Computed values

| formula | space group | system | method | remark | result | measured |
|---|---|---|---|---|---|---|
| ZrSSe | P3m1 | - | rev-vdW-DF2 | - | C33 39.94 GPa; C44 11.31 GPa | - |
| AgGaSSe | Pm | -2.25% biaxial strain in the (010) plane | PBE+D3(BJ) | - | V/N 18.5 A^3/atom | - |
| CuAu-ordered GaSb₀.₅As₀.₅ | - | - | GGA-PBEsol | - | C44 43.63 GPa; νH 0.253; empirical-model Hv 5.248 GPa; isotropic aggregate VP 4.388 km/s; aggregate shear-wave velocity VS 2.524 km/s; ΘD (elastic) 283.2 K | - |
| WZrTiS₆ | - | 2D sheet | PBE+rVV10L | - | E_form -1.08 eV/atom | - |
| MnFeCoGa | F-43m | - | optB88-vdW | - | net spin moment 0.76 μB/atom | saturation moment per atom 0.8025 μB (5 K, SQUID magnetometry) |
| Ti3Nb2N5 | R-3m | - | GGA-PBE | - | V/N 10.1 A^3/atom | - |
| D022 VAl₃ | - | - | GGA-PBEsol | - | V/N 14.4 A^3/atom | - |
| Sr₃AlAs₃ | Cmce | -3% uniaxial strain along [100] | GGA-PBE | - | me* 0.49 m_e | - |
| α-Ti | P6₃/mmc | +0.5% biaxial strain in the (0001) plane | GFN1-xTB (tight binding) | without LO-TO splitting | ω_max(Γ) 303 cm-1 | - |
| TaIrO4 | P21/c | - | GGA-PBEsol | - | average distance from the Ir site to its 6 nearest neighbors 2.044 angstrom | - |
| Bi₂InSbTe₆ | - | 2D sheet, +1% biaxial strain in its plane | GGA-PBE | - | strain energy 1.107 meV/atom; mean in-plane 2D stress (positive = tensile) 0.639 N/m | - |
| TiVO₄ | Pc | - | GGA-PBEsol | - | net spin moment 0.17 μB/atom | - |
| Na₂TaNbO₆ | R3 | - | r²SCAN | - | V/N 11.9 A^3/atom | - |
| Sr₃FeGe₂O₈ | C2/c | - | PBE+U | - | a-axis lattice constant 9.784 angstrom; unit-cell edge length b 5.703 angstrom; c lattice constant 14.29 angstrom; β (conventional cell) 90.00 degrees | - |
| ZrSiC₂ | P6̄m2 | - | rev-vdW-DF2 | - | V/N 13.4 A^3/atom | - |
| InGaPAs | R3m | +3.6% biaxial strain in the (0001) plane, other dimensions held | r²SCAN | - | mean nearest-neighbour (NN) spacing 2.526 angstrom; minimum first-shell distance around Ga 2.474 angstrom; maximum first-shell bond length around gallium 2.564 angstrom | - |
| HfGe₂SiO₈ | C2/m | - | r²SCAN | - | V/N 9.6 A^3/atom | - |
| PdNiSi2 | Pmn21 | -0.5% uniaxial strain along [001] | MACE-MPA-0 (machine-learned potential) | - | strain energy 0.150 meV/atom; uniaxial stress (tension positive) -0.714 GPa | - |
| GaB2N2P | P3m1 | - | GGA-PBEsol | - | E_form -0.36 eV/atom | - |
| BaLaC₁₂ | P4/mmm | - | optB88-vdW | - | average DOS within approximately ±0.4 eV of the Fermi level 0.621 states/eV per atom | - |
| C | - | 2D sheet, +4.8% uniaxial strain in its plane, at right angles to a shortest lattice vector | PET-OMAD-S (machine-learned potential) | without LO-TO splitting | ω_max(Γ) 1497 cm-1 | - |
| cubic CsPbBr₃ | Pm3̄m | - | r2SCAN+D3(BJ) | - | V/N 41.0 A^3/atom | volume 40.45 Å³/atom (diffraction) |
| Ag₂LiCl₂Br | P3m1 | +3% biaxial strain in the (0001) plane | GW (G0W0@PBE) | - | calculated Eg^dir 3.304 eV | - |
| TiAs | Fm3̄m | - | GGA-PBEsol | - | average DOS within approximately ±0.2 eV of the Fermi level 0.751 states/eV per atom; ⟨vF⟩ 4.471 10⁵ m/s; polycrystalline shear modulus in the Voigt-Reuss-Hill approximation 67.60 GPa; Young's modulus E in the Hill approximation 172.4 GPa; C11 307.9 GPa; C12 37.78 GPa | - |
| ordered Ge₀.₃₁₂₅Si₀.₆₈₇₅ | Pm | +0.5% biaxial strain in the (001) plane | PBE+rVV10L | - | me* 0.27 m_e | - |
| Ga₃PAs₂ | Cm | - | GGA-PBE | - | minimum first-shell distance around Ga 2.390 angstrom; maximum first-shell bond length around gallium 2.498 angstrom | - |
| Li₄GeO₄ | P1̄ | -2% biaxial strain in the (001) plane | GGA-PBEsol | - | strain energy 4.435 meV/atom; mean in-plane stress (negative in compression) -3.284 GPa | - |
| zinc-blende YN | - | - | PET-MAD-S 1.6 (machine-learned potential) | - | E_form -1.71 eV/atom | YN (fcc, Fm-3m): formation enthalpy -71.5 kcal/mol, or -1.55 eV/atom (298 K) |
| SrCaHf₂O₆ | P4/mmm | - | MACE-MPA-0 (machine-learned potential) | - | polycrystalline shear modulus in the Voigt-Reuss-Hill approximation 89.06 GPa; Young's modulus E in the Hill approximation 226.9 GPa; C11 339.9 GPa; C12 81.91 GPa; C13 80.10 GPa; C33 341.8 GPa | - |
| Ta2TiC2 | R-3m | on the lattice of Ta2VC2 | LDA | - | Fermi-level density of states 0.216 states/eV per atom | - |
| SrPb₂Zr₂Nb₂O₁₂ | R3̄m | - | SevenNet-0+D3(BJ) (machine-learned potential) | - | E_form -2.61 eV/atom | - |
| ordered Zn₀.₂₅Cd₀.₇₅S | Cm | +1% uniaxial strain along [001] | PBE+D3(BJ) | - | strain energy 0.397 meV/atom; uniaxial stress (tension positive) 0.533 GPa | - |